DFT results

crystal, symmetry, case, measured, functional, remark, result
orthorhombic ordered Ta₀.₅Nb₀.₅WO₄, "Cmm2, no. 35", -, -, LAK, -, average DOS within approximately ±0.4 eV of the Fermi level 0.334 states/eV per atom
tetragonal YScInN₃, "I4mm, no. 107", -, -, PBE, -, calculated bandgap 0.7 eV
SnSi4C5, I-4, "neutral C vacancy (next to 3 Si and 1 Sn), 30-atom cell", -, PBEsol, -, mean outward relaxation of the nearest neighbours around the defect -0.053 angstrom; maximum change in position of a host atom 0.282 angstrom
WTe₂, -, nanosheet, -, PET-OMAD-S+D3(BJ) (machine-learned potential), -, average in-plane Young's modulus Y2D 101.9 N/m
B2 ScRu, Pm-3m, "(110) surface, 13.4 Å film", -, PBEsol, -, mean NN distance 2.711 angstrom; distance between the top and bottom atomic planes of the slab 11.16 angstrom; minimum nearest-neighbour distance 2.697 angstrom
Hf2Al3, Fdd2, "(100) surface, 4.7 Å film", -, r2SCAN, -, workfunction 4.4 eV
rock-salt AlN, -, -, "AlN (P63mc): formation enthalpy -318 kJ/mol, or -1.648 eV/atom (298.15 K)", LDA, doubtful: it includes the strain energy of another functional's geometry, formation energy per atom -1.8 eV/atom
orthorhombic Hf₂Ti₂NbN₅, "Imm2, no. 44", -, -, LDA, doubtful: it includes the strain energy of another functional's geometry, formation energy per atom -2.2 eV/atom
trigonal TaMoS₃Se, "P3m1, no. 156", "neutral vacancy on the sulfur sublattice (V_S) (site 2 of 3), 24-atom cell, from the pure elements", -, PET-OMat-S (machine-learned potential), doubtful: it includes the strain energy of another functional's geometry, energy of formation 3.1 eV
NiSiAs, F-43m, "(110) surface, 9.9 Å film", -, PBEsol, -, workfunction 4.8 eV
cubic Ag, "Fm-3m, no. 225", "(001) surface, 8.2 Å film", "work function 4.64 eV (fcc, single crystal, (001) face)", PBEsol, -, workfunction 4.3 eV
monoclinic ordered Hf₀.₅Ti₀.₅O₂, "Pc, no. 7", "(010) surface, 4.9 Å film", -, PBEsol, -, calculated smallest direct gap 3.419 eV
tetragonal ZrNbO₄, "P-4m2, no. 115", "substitutional yttrium impurity at the zirconium site (Y_Zr), 1 in 4", -, PBEsol, -, average DOS within approximately ±0.4 eV of the Fermi level 0.394 states/eV per atom
rhombohedral LiBiO₃, "R-3c, no. 167", "(11-20) surface, 10.8 Å film", -, PBEsol, -, electron affinity (EA) 7.2 eV
NbW, Cmmm, "(100) surface, 6.4 Å film", -, PBEsol, -, average DOS within approximately ±0.2 eV of the Fermi level 1.819 states/eV per atom
Sc3In2N5, C2/m, -, -, PBEsol, -, softest optical mode frequency at q = 0 (negative if unstable) 113.3 cm⁻¹
monoclinic PdAg₂, "C2/m, no. 12", "(100) surface, 4.6 Å film", -, PBE, -, workfunction 4.7 eV
tetragonal Fe₂As, "P4/nmm, no. 129", "neutral arsenic antisite on the iron site (As_Fe) (9-fold site), 24-atom cell, As-rich", -, MACE-MPA-0 (machine-learned potential), -, energy of formation 0.8 eV
NiAl, -, "(110)-oriented film, about 14 Å thick, with Mg for the outermost Al", -, PBE, -, mean NN distance 2.473 angstrom; geometric thickness (center to center of the outermost atoms) 13.13 angstrom; nearest-neighbour distance from a substitution site to the rest of the slab 2.576 angstrom
orthorhombic ordered Zr₀.₂₅Ti₁.₇₅N, "Amm2, no. 38", "(010) surface, 3.5 Å film", -, revPBE, -, average DOS within approximately ±0.2 eV of the Fermi level 0.843 states/eV per atom
monoclinic ordered Ta₀.₅Nb₀.₅WSO₃, "Cm, no. 8", -, -, PBE, -, average DOS within approximately ±0.4 eV of the Fermi level 0.390 states/eV per atom
ZrO₂, -, "(100)-oriented film, about 8 Å thick, with S for the outermost O", -, HSE06@PBE, -, electron affinity (EA) 4.6 eV
wurtzite InSb, P63mc, "(10-10) surface, 7.9 Å film", -, LDA, -, mean NN distance 2.764 angstrom; distance between the top and bottom atomic planes of the slab 5.882 angstrom; minimum nearest-neighbour distance 2.731 angstrom
hexagonal WS₂, "P6₃/mmc, no. 194", "nanosheet, 1 layer", "WS2 (R3m): electron affinity 3.62 eV (film, 1 layer, inverse photoemission with UPS)", rev-vdW-DF2, -, electron affinity (EA) 4.0 eV